Calculated properties

According to r2SCAN+rVV10, orthorhombic CsCuTe<sub>4</sub> (P2<sub>1</sub>2<sub>1</sub>2<sub>1</sub>, No. 19) has a net magnetic moment of 0.00 μB per atom.
At the r2SCAN meta-GGA level, CaGe2Cl4 (P-3m1) shows a volume of 29.4 Å³ per atom.
At the r2SCAN+U level, monoclinic CuF<sub>4</sub>Mn (P2<sub>1</sub>/c, No. 14) shows a volume of 11.3 Å³ per atom.
At the r2SCAN meta-GGA level, trigonal Li<sub>2</sub>O<sub>9</sub>Yb<sub>8</sub> (P-31m, No. 162) shows a density of 10.44 g/cm³, an energy above competing phases of 86 meV/atom and a cohesive energy of 5.26 eV/atom.
At the HSE06 hybrid DFT level, CaHgF4 (P4/mmm) shows a calculated band gap of 4.44 eV.
At the GGA-PBE level, tetragonal LaNi<sub>2</sub>O<sub>4</sub> (I4<sub>1</sub>/a, No. 88) shows a volume of 11.9 Å³ per atom.
At the r2SCAN+U+rVV10 level, monoclinic Co<sub>2</sub>KO<sub>3</sub> (Cm, No. 8) shows a density of 4.12 g/cm³.
At the r2SCAN+rVV10 level, CsNaPbO3 (C2/c) shows a volume of 18.0 Å³ per atom.
According to HSE06+D3, orthorhombic BiLaS<sub>3</sub> (Cmcm, No. 63) has a net magnetic moment of 0.00 μB per atom.
According to r2SCAN+rVV10, orthorhombic Ac<sub>2</sub>BrInSe<sub>4</sub> (Pbam, No. 55) has a net magnetic moment of 0.00 μB per atom.
According to r2SCAN meta-GGA, tetragonal CrMn<sub>3</sub>Rh<sub>4</sub>Te<sub>4</sub> (P-4m2, No. 115) has a volume of 19.3 Å³ per atom.
According to DFT-LDA, monoclinic As<sub>2</sub>K<sub>5</sub>N<sub>9</sub>O<sub>4</sub> (Cm, No. 8) has a volume of 16.2 Å³ per atom.
According to r2SCAN+rVV10, TaF3 (P-62m) (remark: the magnetic order is undecided) has a largest atomic moment of 0.43 μB, a magnetisation of 0.21 T and a lead of parallel spins over the best other order of 1 meV per magnetic atom.
At the r2SCAN meta-GGA level, tetragonal Pt<sub>3</sub>RhZn<sub>4</sub> (P4/mmm, No. 123) shows a shear modulus of 50 GPa and a Young's modulus of 137 GPa.
According to r2SCAN+U+rVV10, CuVOF5 (P4) has a formation energy of -2.36 eV per atom.
At the r2SCAN+D4 level, orthorhombic C<sub>2</sub>Cl<sub>2</sub>FNS (P2<sub>1</sub>2<sub>1</sub>2<sub>1</sub>, No. 19) shows a formation energy of -0.17 eV per atom.
According to r2SCAN meta-GGA, MgNi2F6 (P42/mnm) has a shear modulus of 47 GPa and a Young's modulus of 123 GPa.
According to HSE06 hybrid DFT, monoclinic trifluorosilane (C2/m, No. 12) has a calculated band gap of 9.70 eV.
According to r2SCANh, monoclinic BiNaO<sub>2</sub> (C2/c, No. 15) has a calculated least direct gap of 2.14 eV, a density of 7.08 g/cm³ and an energy above competing phases of -14 meV/atom.
According to GGA-PBE, Ca2Pd2Zn (Immm) (remark: metallic, and in good metals electrons carry most of the heat) has an electronic thermal conductivity by Wiedemann Franz at 300 K (r2SCAN) of 80.00 W/(m K), a Debye mean of the sound speeds of 2.48 km/s, a highest sound speed in any direction of 4.77 km/s, a lowest sound speed in any direction of 1.87 km/s, an acoustic impedance of a polycrystal of 23.2 MRayl and a least lattice thermal conductivity at 300 K by Cahill's model of 0.59 W/(m K).
According to r2SCAN meta-GGA, tetragonal Cd<sub>2</sub>In<sub>2</sub>Mg (I4/mmm, No. 139) has a volume of 22.9 Å³ per atom.
At the HSE06 hybrid DFT level, Ac2ZnTiO6 (Fm-3m) shows a calculated least direct gap of 4.92 eV.
At the r2SCAN+rVV10 level, orthorhombic AsCoTe (Pmn2<sub>1</sub>, No. 31) shows a centre of the filled Co d states of -2.27 eV.
According to PBEsol+DMFT at 1200 K, tetragonal lithium cobalt silicate (I-4, No. 82) (double counting: following, kelvin: 1200) has a magnetic ions' share of the states at the poorer edge of the gap by DMFT, taken as 0 if there is no gap or a wide band sets it of 86 %.
According to r2SCAN+rVV10, orthorhombic CaCdSb<sub>2</sub>Sr (Cmc2<sub>1</sub>, No. 36) has a volume of 30.9 Å³ per atom.
At the r2SCAN meta-GGA level, rhombohedral ClLi<sub>3</sub>S (R-3m, No. 166) shows a formation energy of -1.71 eV per atom.
According to r2SCAN meta-GGA, rhombohedral CdHgSn<sub>2</sub>Sr<sub>4</sub> (R-3m, No. 166) has a density of 5.70 g/cm³, an energy above competing phases of 10 meV/atom and a cohesive energy of 2.58 eV/atom.
According to r2SCAN meta-GGA, Ag2Ta4O11 (R32) has a volume of 12.3 Å³ per atom.
According to HSE06 hybrid DFT, CsMo3Te3 (P63/m) has a calculated band gap of 0.00 eV.
As measured, Au2Ti (I4/mmm) has a volume of 16.74 Å³/atom (diffraction). According to r2SCAN meta-GGA, tetragonal Au<sub>2</sub>Ti (I4/mmm, No. 139) has a volume of 16.9 Å³ per atom.
At the r2SCAN meta-GGA level, La3RhAu4Zn (Amm2) (no spin) shows a formation energy of -0.81 eV per atom.
At the r2SCAN meta-GGA level, tetragonal FeSi<sub>3</sub>Ti<sub>4</sub> (I4/mcm, No. 140) shows a bulk modulus of 149 GPa.